Computed values

formula & space group & case & functional & V/N [Å³/atom] & experiment \\
\hline
Hf1 O5 Pb1 Si1 & C2/c & +1.5% biaxial strain parallel to (100) & DFT (PBEsol) & 13.8 & - \\
Au2 Ga1 Mg1 & Fm$\bar{3}$m & - & LAK & 18.0 & Au2 Ga1 Mg1 (P63/mmc): volume = 17.91 Å³/atom (297 K, diffraction) \\
Co3 Cu4 Pt1 & P2/m & - & EAM (force field) & 11.7 & - \\
Al1 Au1 S2 & I$\bar{4}$2d & - & revM06 & 21.1 & - \\
Ba1 Sb3 & P2$_1$/c & pressure: 4 GPa & PET-OMat-S (machine-learned potential) & 31.3 & - \\
Cr1 Mo1 Ta4 & Amm2 & - & MACE-MPA-0 (machine-learned potential) & 16.6 & - \\
Al2 B1 N4 Sc1 & R3m & - & HSE06 hybrid DFT & 10.2 & - \\
MgCd2Y3Au2Ag & Amm2 & Amm2 order with 67% unlike pairs & r2SCAN+rVV10 & 22.3 & - \\